DFT results

r2SCAN+rVV10 predicts that monoclinic gallium telluride has a bulk modulus B of 24 GPa. Experiment gives GaTe (C2/m) a bulk modulus of 36.1 GPa (high-pressure diffraction).
r2SCAN predicts that La2ZnGa (space group P4/mmm) has a color coordinate L* of 82, an a* (CIELAB colour) of -3, a b* (CIELAB color) of -2 and a CIE 1976 a,b chroma of 3.
r2SCAN gives YV₆Sn₂Ge₄ (space group P6/mmm, no. 191) a Fermi-level DOS including spin-orbit effects of 0.26 per eV per atom.
r2SCAN predicts that Ca₂ScZn₃ (space group Cmmm, no. 65) has an optical dielectric constant (real part, 633 nm) of -3.2 and an absorptive part ε_2 of the complex permittivity for 633 nm light of 11.
r2SCAN shifted to the HSE06 gap predicts that Na4FeU3N8 (space group C2/m) has a refractive index in the long-wavelength limit of 2.58, a high-frequency dielectric constant of 6.66, a 589 nm refractive index of 2.95, a birefringence Δn at long wavelengths of 0.696, a birefringence at a wavelength of 589 nm of 1.205 and a direct absorption onset at α = 1 μm⁻¹ of 1.81 eV.
r2SCAN gives Zr₂GeAs (space group R3̄m, no. 166) a formation enthalpy of -1.08 eV/atom.
r2SCAN predicts that silver hexafluoroaluminate (Ag₃AlF₆) (space group P2₁/c, no. 14) has a nearest-neighbour Al–F distance of 1.81 Å and a nearest-neighbour Ag–F distance of 2.40 Å.
r2SCAN+rVV10 gives BaSrMgAsP (space group Cmc2₁, no. 36) a hole effective mass along the a axis of 0.32 m_e, an effective hole mass along the crystallographic c axis of 1.8 m_e and a hole effective mass along [010] of 2.0 m_e.
r2SCAN gives SrBiIn2O6 (space group R3) a m_h (∥ ab) of 7.8 m_e and an effective hole mass along the crystallographic c axis of 7.0 m_e.
r2SCAN + spin-orbit coupling gives Ba₂UO₂(PO₄)₂ (space group P1̄, no. 2) a VB spin splitting of 0.00 meV, a valence-band spin-splitting coefficient α of 0.00 eV Å, a conduction-electron spin splitting of 0.00 meV and a CB spin-splitting coefficient α of 0.00 eV Å.
r2SCAN+U predicts that CaVF6 (space group C2/m) has a mean V spin moment together with the spin it induces in its surroundings of 1 μ_B.
r2SCAN predicts that KBaPb₄ (space group F4̄3m, no. 216) has a volume-normalised absorption cross-section of a small spherical particle in water over 400–700 nm of 40 μm²/μm³ and a volume-normalised absorption cross-section of a small spherical particle in water over 700–1350 nm of 2.5 μm²/μm³.